According to HSE06, AgRu (space group P3m1) has a net moment of 0.25 μB per atom.
At the PBEsol level, Bi$_2$CuO$_6$Ru (space group R3) (under 2 GPa) (remark: not the ground state; doubtful) shows a net moment of 0.25 μB per atom.
At the MS-PBEl level, Ga$_2$LaTi$_2$ (space group I4/mmm) shows a net moment of 0.47 μB per atom.
At the TM level, GaNi$_6$Si (space group P4/mmm) shows a net moment of 0.14 μB per atom.
According to LDA, L12 Fe$_3$Ga (shear strain of +1.5% between the [001] and [110] directions) has a net moment of 1.74 μB per atom.
At the r2SCAN+rVV10 level, hexagonal MnPtGa (space group P63/mmc) shows a net moment of 1.35 μB per atom. Measurements on it find a saturation moment per atom of 1.05 μB (Ni2In type, powder, magnetometry).
At the PBEsol level, Ni2CuAg5 (space group P2/m) shows a net moment of 0.05 μB per atom.
According to HSE06, ScNb2Mn3 (space group P4/mmm) (at 4 GPa) (remark: doubtful: the cells may be in different spin or electronic states, so their differences needn't come from the stated change) has a net moment of 1.12 μB per atom.
According to PBEsol, AlO$_6$RuSr$_2$ (space group Fm-3m) ((001) plane strained biaxially by +1.5%) (remark: not the ground state) has a net moment of 0.26 μB per atom.
At the HISS level, FeSbV (space group P6$_3$/mmc) (uniaxial [1-100] strain of +3%) (remark: doubtful) shows a net moment of 1.00 μB per atom.
According to r2SCAN0, CaMo2O4 (space group I41/amd) has a net moment of 0.00 μB per atom.
According to LDA, MnRu$_3$Sc$_2$Si$_4$ (space group C222) has a net moment of 0.22 μB per atom.
According to HSE06, F$_6$NiPd (space group R-3) (shear strain of +1.5% between the [0001] and [11-20] directions) has a net moment of 0.25 μB per atom. In experiments on unstrained F6NiPd (LiSbF6 type, R-3), the saturation moment per atom is 0.177 μB (4.2 K, magnetization vs 1/H).
According to LDA, BaMn$_2$Sb$_2$Sn$_2$Sr (space group Amm2) has a net moment of 0.93 μB per atom.
At the r2SCAN level, GeLaMn (space group P4/nmm) (remark: doubtful: it relaxed to a cell whose proportions differ from the given one's by over 8%) shows a net moment of 1.28 μB per atom.
At the HSE06 level, CoNbTi$_4$ (space group P4/mmm) (shear strain of +6.75% between the [001] and [100] directions) shows a net moment of 0.16 μB per atom.
At the PBEsol+SOC level, Au$_3$Mn$_4$Rh (space group I4/mmm) (remark: not the ground state) shows a net moment of 2.06 μB per atom.
At the HSE06 level, Hf$_2$S$_3$Se$_3$V (space group P3m1) (in the unit cell of VPt$_2$S$_3$Se$_3$) shows a net moment of 0.11 μB per atom.
According to r2SCAN+rVV10, Au$_5$Mn (space group Cmmm) has a net moment of 0.75 μB per atom.
At the AM05+U level, MnCu2SiS4 (space group Pmn21) shows a net moment of 0.62 μB per atom.
At the PBEsol+SOC level, CoCu$_2$Ni$_3$ (space group P3m1) shows a net moment of 0.52 μB per atom.
According to LMBJ, LiRuF6 (space group P312) (+1% biaxial strain in the (11-20) plane) has a net moment of 0.38 μB per atom.
According to HSE06, ordered CrSe$_{1.5}$S$_{0.5}$ (space group Cm) (remark: doubtful: the cells may be in different spin or electronic states, so their differences needn't come from the stated change) has a net moment of 0.00 μB per atom.
At the LDA level, CrMnNb$_2$ (space group Fm-3m) (in the unit cell of Nb$_2$CrRu) shows a net moment of 0.00 μB per atom.